At the MACE-MPA-0+D3(BJ) (machine-learned potential) level, Sc2STe2 (Cm) shows a mean atomic volume of 24.9 Å³/atom. In the lab, unstrained AuCaSb (P63/mmc) shows a volume of 23.85 Å³/atom (diffraction). At the WC level, AuCaSb (P63mc) (under biaxial strain of +2.4% in the (10-10) plane) shows a mean atomic volume of 24.4 Å³/atom. According to MEAM (force field), PtFe7 (Cmmm) (under biaxial strain of +2% in the (010) plane) (remark: doubtful: it relaxed to a cell whose proportions differ from the given one's by over 8%) has a mean atomic volume of 12.6 Å³/atom. At the DFT-PBEsol level, ThK4Se4 (C2/m) shows a mean atomic volume of 36.1 Å³/atom. At the PET-OMat-S (machine-learned potential) level, Zn3STe2 (Imm2) shows a mean atomic volume of 26.1 Å³/atom. As measured, unstrained YGa (Cmcm) has a volume of 23.79 Å³/atom (diffraction). According to PET-OMAD-S (machine-learned potential), YGa (Cmcm) (+2% uniaxial strain along [100]) has a mean atomic volume of 23.3 Å³/atom. At the MACE-MPA-0 (machine-learned potential) level, TaRuCa2O6 (C2/m) shows a mean atomic volume of 12.3 Å³/atom. According to SG4, In3ScN4 (P-43m) has a mean atomic volume of 15.1 Å³/atom.